1. monoclinic palladium cobalt nickel oxide Pd2CoNiO4 [C2/m]: r2SCAN net magnetic moment 0.15 μB per atom
2. ScLaBiFeO6 [R3], +1.5% uniaxial strain along [0001]: PBE0 (remark: not the ground state) calculated band gap 4.24 eV
3. V2CO [P-6m2]: PBE (remark: doubtful) density of states within about 0.2 eV of the Fermi level 0.155 states/eV per atom
4. tetragonal calcium scandium vanadium oxide Ca2ScVO6 [I4/m]: LDA volume 10.9 Å³ per atom
5. Ga4TeSe3 [P3m1], +1% uniaxial strain along [0001]: PBE+D3(BJ) (remark: without LO-TO splitting) highest zone-center phonon frequency 296 cm⁻¹
6. orthorhombic bismuth trisulfide [Pnma], +2% strain along the [010] axis, no transverse cell relaxation: PBE+D3(BJ) mean distance to the nearest neighbour 2.688 Å, shortest distance from Bi to its first shell of neighbours 2.632 Å, longest distance from Bi to its first shell of neighbours 3.292 Å
7. hexagonal gallium(III) antimonide [P63mc], lattice fixed to that of InSb: PBE bulk modulus 14 GPa [experiment: unstrained GaSb (F-43m): bulk modulus = 56 GPa (polycrystal, 298 K)]
8. infinite-layer CaCuO2: PBE elastic Debye temperature 527.5 K
9. wurtzite CdS [P63mc], -2.4% biaxial strain in the (11-20) plane: PBEsol calculated smallest direct gap 1.087 eV [experiment: unstrained CdS (P63mc): band gap = 2.58 eV (at 1.3 K)]
10. tetragonal ScSnSe2I [I-4m2], [001] axis strained uniaxially by +1%: LDA volume 31.8 Å³ per atom
11. rhombohedral In2Al3P2As3 [R3m], under biaxial strain of -0.5% in the (11-20) plane: PBEsol lattice constant c 49.62 Å, density 4.184 g/cm³, mean distance to the nearest neighbour 2.432 Å, shortest distance from Al to its first shell of neighbours 2.350 Å, longest distance from Al to its first shell of neighbours 2.477 Å, strain normal to the (11-20) plane 0.348 %
12. monoclinic Co-Ag-Al compound Co2Ag2Al3 [Cm], [001] axis strained uniaxially by +1%: PBE longest distance from Ag to its first shell of neighbours 3.296 Å, mean transverse strain -0.313 %
13. orthorhombic trinickel boride [Pnma], [010] axis strained uniaxially by -2.4%: r2SCAN density of states within about 0.4 eV of the Fermi level 0.843 states/eV per atom, energy relative to the unstrained cell 3.969 meV/atom, uniaxial stress, positive in tension -5.743 GPa
14. trigonal TiSi3C3Sn [P3m1]: rVV10 formation energy 0.04 eV per atom
15. tetragonal Ni-Mn compound NiMn [P4/mmm]: PBEsol net magnetic moment 0.00 μB per atom
16. monoclinic Ti-Ta-Al compound TiTaAl6 [C2/m], under biaxial strain of -1% in the (001) plane: PET-OMat-S (machine-learned potential) energy relative to the unstrained cell 2.311 meV/atom, mean in-plane stress, positive in tension -2.396 GPa
17. boron monophosphide, 2D form: PBEsol mean in-plane Young's modulus of the sheet 136.1 N/m
18. orthorhombic Ru2Cl3Br3 [Amm2], [100] axis strained uniaxially by +1%: rev-vdW-DF2 calculated band gap 0.00 eV
19. orthorhombic silicon dioxide [Ima2], under biaxial strain of +2% in the (001) plane, other dimensions fixed: PBEsol mean distance to the nearest neighbour 1.622 Å, shortest distance from O to its first shell of neighbours 1.619 Å, longest distance from O to its first shell of neighbours 1.632 Å
20. trigonal Cd3S2Te [P3m1], under biaxial strain of -1% in the (0001) plane: PBE lowest optical phonon at the zone centre (negative if imaginary) 24.03 cm⁻¹
21. Cu [Fm-3m]: MS2 density of states within about 0.2 eV of the Fermi level 0.292 states/eV per atom, mean Fermi velocity 11.07 10⁵ m/s
22. Pd3Ni5 [P2/m], +1.5% shear strain between [100] and [010]: PBEsol density of states within about 0.2 eV of the Fermi level 1.601 states/eV per atom, spin polarisation near the Fermi level -75.59 %, largest spin moment on one atom 0.772 μB, energy relative to the unstrained cell 0.902 meV/atom, shear stress 1.583 GPa
23. rhombohedral AuSbS2 [R-3m]: PBE lattice constant a 3.978 Å, lattice constant c 18.34 Å, density 7.589 g/cm³, mean distance to the nearest neighbour 2.741 Å
24. monoclinic zinc metavanadate [C2], under biaxial strain of +0.8% in the (001) plane: PBE (remark: doubtful: this method may have relaxed the cell to another structure than the given one) mean electron effective mass 4.10 electron masses
25. zinc blende magnesia: LDA (remark: doubtful: it includes the strain energy of another functional's geometry) energy relative to the wurtzite structure 36.23 meV/atom
26. YScAl2N4 [Pmm2], -4.5% uniaxial strain along [100]: HSE06 calculated smallest direct gap 1.830 eV
27. ZrTiO4 [P-4m2]: PET-MAD-S 1.6 (machine-learned potential) volume 10.6 Å³ per atom
28. PbSi5N8 [I-4]: PBE hole mass (harmonic mean over directions) 1.280 m_e
29. Sr2SnNbO6 [P4/mmm]: LDA density of states within about 0.2 eV of the Fermi level 0.345 states/eV per atom
30. hexagonal tin molybdenum selenide SnMoSe4 [P-6m2]: rVV10 lattice constant a 3.595 Å, lattice constant c 12.82 Å, density 6.141 g/cm³, mean distance to the nearest neighbour 2.690 Å
31. tetragonal GeP2Te4 [I-4m2], under an applied pressure of 3 GPa: PBEsol density of states within about 0.2 eV of the Fermi level 0.423 states/eV per atom
32. monoclinic niobium vanadium oxide NbVO5 [Cm], under biaxial strain of -3.6% in the (001) plane, other dimensions fixed: PBE mean electron effective mass 1.36 electron masses